DFT-r2SCAN predicts that the dilute limit of Be doping in HfTi$_{4}$N$_{6}$ [No. 63] has a heat of solution of Be on N's site of 1.77 eV, a heat of solution of Be on N's site at saturation of 3.80 eV and a change of volume by one atom of Be on N's site of 1.4 Å³.

DFT-HSE06 gives BeZnGe2Sb4 [I-42m] a magnetic moment of 0.00 μB per atom.

the study of a defect (r2SCAN, against HSE06's band edges) gives Ru on V's site in BaV8O21 [P-1] a defect's formation energy in mid-gap, under the growth that favours it of 0.94 eV.

DFT-r2SCAN gives clinopyroxene CaZnGe$_{2}$O$_{6}$ [No. 15] a magnetic moment of 0.00 μB per atom.

RPBE gives Nb$_{3}$C$_{2}$ [No. 70] (remark: −2.21 eV on another face) an adsorption energy of O by RPBE of -2.425 eV.

DFT-r2SCAN predicts that cadmium pyroarsenate [No. 15] has a volume of 13.7 Å³ per atom. Experimentally, Cd2As2O7 (C2/m) has a volume of 13.55 Å³/atom (293 K, diffraction).

r2SCAN+rVV10 gives a thallium tantalum selenide(110) slab [No. 217] a semilocal electron affinity of 2.99 eV and a semilocal ionisation energy of 5.42 eV.

DFT-r2SCAN gives Zn$_{12}$HfTi$_{23}$O$_{60}$ [No. 8] a formation energy of -2.81 eV per atom.

a hybrid's calculation of manganese's light (HSE06 ΔSCF on r2SCAN+U's structure, scaled to measurement) gives Ca$_{3}$Sn$_{2}$O$_{7}$ [No. 36] an energy of Mn²⁺'s emission of 2.111 eV.

DFT-r2SCAN predicts that the (010) surface of Cu11Al9 [P2/m] (remark: on the CuAl side of (010), next to Al) has a barrier to splitting gaseous N2 in r2SCAN of 0.82 eV.

the study of adsorption in HSE06+D4 (starting from r2SCAN's structures) predicts that a Ta$_{4}$CoBe(211) slab [No. 97] (remark: on one of two sides that nearly tie) has an adsorption energy of O by HSE06+D4 of -2.726 eV.

DFT-r2SCAN gives Ta$_{27}$S$_{50}$ [No. 1] a shear modulus of 46 GPa and a Young's modulus of 112 GPa.